First-principles data

CHGNet 0.3.0 (machine-learned potential) predicts that a (111)-oriented surface of Rb2OsBr6 (Fm-3m, no. 225) (slab thickness = 17.9 Å) has a specific surface energy of 0.03 J/m^2.

r2SCAN meta-GGA gives a sheet of HfVS4 (C2/m) (2 layers) a calculated band gap of 0.00 eV.

optB86b-vdW gives substitutional Sb on the Mg site (next to 6 Te) in ordered Cd0.2Mg0.8Se0.2Te0.8 (R-3m, no. 166) (6.25% Sb doping) a mean density of states in a window of roughly ±0.4 eV centred on EF of 0.096 states/eV per atom.

PBE+D3 predicts that a 2D sheet of BiSbS3 (Cm, no. 8) (2 layers thick) (remark: doubtful) has an ionisation energy of 6.10 eV.

r2SCAN meta-GGA gives a (001)-oriented surface of Pt2Mo-type VNi2 (Immm, no. 71) (slab thickness = 3.8 Å) (remark: doubtful: it includes the strain energy of another functional's geometry) a specific surface energy of 3.00 J/m^2.

DFT (PBE) gives substitutional Ga on the Ge site in ordered Ge0.25Si0.75 (C2/m, no. 12) (1/8 substitution) (remark: doubtful: it includes the strain energy of another functional's geometry) a substitutional energy of 0.54 eV.

PET-OMat-S (machine-learned potential) predicts that Ga5P2NAs2 (Pm) has a cell volume per atom of 19.9 Å³/atom.

r2SCAN+rVV10 gives substitutional As on the Te site (site 2 of 2) in ordered W0.75Mo0.25Se1.5Te0.5 (P3m1, no. 156) (1/8 substitution) (remark: doubtful: it includes the strain energy of another functional's geometry) a substitutional energy of 0.45 eV.

DFT (PBEsol) predicts that a (11-20)-oriented surface of ordered Si0.5Ge0.25Sn0.25 (R3m, no. 160) (H-passivated thin film, t = 8.2 Å) has a slab thickness between the outermost non-H nuclei of 6.320 Å and a shortest distance between non-H atoms of 2.388 Å.

DFT (PBE) predicts that a 2D sheet of ordered Zr0.5Ti1.5Te2P (remark: doubtful: it includes the strain energy of another functional's geometry) has a mixing energy relative to isostructural Ti2Te2P and Zr2Te2P sheets of 12.84 meV atom⁻¹.

DFT (PBEsol) gives ordered KMg0.5Zn0.5F3 (Fm-3m, no. 225) a calculated density of 3.598 g cm⁻³, an avg. NN distance rNN of 2.165 Å, a lattice constant a of 8.043 Å, a Mg–neighbour distance averaged over the 6 closest atoms of 1.990 Å and a Zn–neighbour distance averaged over the 6 closest atoms of 2.032 Å.

MACE-MPA-0 (machine-learned potential) gives ordered Sn0.125Si0.375Ge0.5 (Amm2, no. 38) (remark: doubtful: the cell and its end members may not have kept one structure) a mixing enthalpy with respect to Fmmm SnGe and Fmmm SiGe of 31.86 meV atom⁻¹.

DFT (PBEsol) gives a (010)-oriented surface of Cd2ZnTe3 (Imm2, no. 44) (slab thickness = 20.2 Å) an electron affinity (EA) of 4.04 eV.

DFT (PBEsol) gives the (11-20) surface of CGeSi6 (P3m1) (9.2 Å film) an ionisation energy of 4.85 eV.

DFT (PBEsol) predicts that a (100)-oriented surface of titanium monosilicide (TiSi) (Cmmm, no. 65) (slab thickness = 7.2 Å) has an avg. NN distance rNN of 2.618 Å, a slab thickness between the outermost nuclei of 5.480 Å and a min. internuclear distance of 2.587 Å.

DFT (PBEsol) gives Fe5Ni (Cmmm, no. 65) a cell volume per atom of 10.8 Å³/atom.

r2SCAN meta-GGA gives a (110)-oriented surface of W3Mo4 (C2/m, no. 12) (slab thickness = 4.3 Å) a mean density of states in a window of roughly ±0.2 eV centred on EF of 0.981 states/eV per atom.

DFT (PBE) gives a (110) surface slab of CoFe (film thickness ~12 Å) a WF of 4.93 eV.

HSE06@PBE predicts that a (0001)-oriented surface of beta-silicon nitride (P6_3/m, no. 176) (slab thickness = 4.4 Å) has an ionisation energy of 6.74 eV.

HSEsol gives a 2D sheet of Hf6Te5SeS6 a calculated band gap of 0.87 eV.

WC gives ordered Ta0.5Nb0.5Cr2 (P6_3mc, no. 186) a calculated band gap of 0.00 eV.

revPBE gives NiCu (C2/m) a mean density of states in a window of roughly ±0.2 eV centred on EF of 1.042 states/eV per atom, an average Fermi velocity of 2.432 10⁵ m/s, a spin polarization near EF of -43.59 % and a max. atomic spin moment ms of 0.214 μB.

MACE-MPA-0 (machine-learned potential) predicts that CaZnC2O6 (R-3, no. 148) has a cell volume per atom of 11.2 Å³/atom.

Experimentally, CdSe (P63mc) has an ionisation energy of 6.62 eV (photoemission). rSCAN predicts that a (10-10)-oriented surface of hexagonal cadmium selenide (slab thickness = 11.2 Å) has an ionisation energy of 5.98 eV.